{"formula": "monoclinic Hg₁₁Cd₁₂CoO₂₄", "sg": "C2/m", "xc": "r²SCAN", "formation enthalpy [eV atom⁻¹]": -0.86}
{"formula": "cubic Ca₆TiO₈", "sg": "Fm-3m", "xc": "r2SCANh", "formation enthalpy [eV atom⁻¹]": -3.29}
{"formula": "tetragonal Ca₂Mg₂As₂O", "sg": "I4/mmm", "xc": "r2SCAN+rVV10", "formation enthalpy [eV atom⁻¹]": -1.77}
{"formula": "orthorhombic Tl₂GeO₃", "sg": "Cmc2₁", "xc": "r2SCAN+rVV10", "formation enthalpy [eV atom⁻¹]": -1.35}
{"formula": "monoclinic Zn₄ThTi₅O₁₆", "sg": "Cm", "xc": "r2SCANh", "formation enthalpy [eV atom⁻¹]": -2.78}
{"formula": "tetragonal ordered Hg₀.₂₅Cd₀.₇₅Te", "sg": "I-42m", "xc": "r2SCAN+rVV10", "formation enthalpy [eV atom⁻¹]": -0.43}
{"formula": "NaTmMo2O8", "sg": "P4/nnc", "xc": "r²SCAN", "formation enthalpy [eV atom⁻¹]": -2.61}
{"formula": "Be7Sn8BiAs16", "sg": "I-4", "xc": "r²SCAN", "formation enthalpy [eV atom⁻¹]": -0.15}
{"formula": "cubic Mg₃N₂", "sg": "Ia-3", "xc": "r2SCAN+rVV10", "formation enthalpy [eV atom⁻¹]": -0.96, "experiment": "formation enthalpy = -461 kJ/mol (cubic)"}
{"formula": "trigonal CaRe₂O₈", "sg": "P-3m1", "xc": "r2SCAN+rVV10", "formation enthalpy [eV atom⁻¹]": -2.16}
{"formula": "rhombohedral Pb₄Bi₂Se₇", "sg": "R-3m", "xc": "r2SCAN+rVV10", "formation enthalpy [eV atom⁻¹]": -0.57}
{"formula": "Ta4Mo3Ir", "sg": "Im-3m", "xc": "r²SCAN", "formation enthalpy [eV atom⁻¹]": -0.38}
{"formula": "Heusler Co₂FeGe", "sg": "Fm-3m", "xc": "r2SCAN+rVV10", "formation enthalpy [eV atom⁻¹]": -0.22, "experiment": "formation enthalpy = -46.39 kJ/mol (powder, 298 K, high-temperature direct synthesis calorimetry)"}
{"formula": "rhombohedral Cd₂FeSbO₆", "sg": "R3", "xc": "r2SCAN+U", "formation enthalpy [eV atom⁻¹]": -1.60}
{"formula": "SnGe26Te27", "sg": "Fm-3m", "xc": "HSEsol", "formation enthalpy [eV atom⁻¹]": -0.05}
{"formula": "monoclinic TaSe₃", "sg": "P2₁/m", "xc": "r2SCAN+rVV10", "formation enthalpy [eV atom⁻¹]": -0.76}
{"formula": "orthorhombic Er₂B₄C", "sg": "Immm", "xc": "r²SCAN", "formation enthalpy [eV atom⁻¹]": -0.70}
{"formula": "orthorhombic ordered Mg₀.₄Cd₀.₂Zn₀.₄Se", "sg": "Imm2", "xc": "r²SCAN", "formation enthalpy [eV atom⁻¹]": -1.07}
{"formula": "monoclinic CuCdAlTe₃", "sg": "Cm", "xc": "r2SCAN+rVV10", "formation enthalpy [eV atom⁻¹]": -0.42}
{"formula": "orthorhombic ordered Sc₀.₂₅Al₀.₇₅N", "sg": "Amm2", "xc": "r²SCAN", "formation enthalpy [eV atom⁻¹]": -1.57}
{"formula": "monoclinic BaMg₃Sn₉", "sg": "C2/m", "xc": "r²SCAN", "formation enthalpy [eV atom⁻¹]": -0.09}
{"formula": "CeNiRu2B2", "sg": "Cmmm", "xc": "r²SCAN", "formation enthalpy [eV atom⁻¹]": -0.58}
{"formula": "monoclinic CaLa₂TiO₆", "sg": "P2₁/c", "xc": "r2SCAN+rVV10", "formation enthalpy [eV atom⁻¹]": -3.64}
{"formula": "monoclinic Tl₄OTe", "sg": "P2₁/m", "xc": "r2SCAN+rVV10", "formation enthalpy [eV atom⁻¹]": -0.46}
{"formula": "hexagonal ErPtSn", "sg": "P-62m", "xc": "r²SCAN", "formation enthalpy [eV atom⁻¹]": -1.19}
{"formula": "tetragonal ordered AlSb₀.₅P₀.₅", "sg": "I-42d", "xc": "r²SCAN", "formation enthalpy [eV atom⁻¹]": -0.47}
{"formula": "hexagonal Mo", "sg": "P6₃/mmc", "xc": "r²SCAN", "formation enthalpy [eV atom⁻¹]": 0.50}
{"formula": "monoclinic Cs₂Ti₅O₁₁", "sg": "C2/m", "xc": "r2SCAN+U", "formation enthalpy [eV atom⁻¹]": -3.11}
{"formula": "tetragonal KMn₂N₂", "sg": "I4/mmm", "xc": "r²SCAN", "formation enthalpy [eV atom⁻¹]": -0.44}
{"formula": "CuAgAu2", "sg": "P4/mmm", "xc": "r²SCAN", "formation enthalpy [eV atom⁻¹]": -0.07}
{"formula": "hexagonal ScAl₂CON", "sg": "P6₃mc", "xc": "r²SCAN", "formation enthalpy [eV atom⁻¹]": -1.82}
{"formula": "orthorhombic HgZnAsBr", "sg": "Pmma", "xc": "r²SCAN", "formation enthalpy [eV atom⁻¹]": -0.48}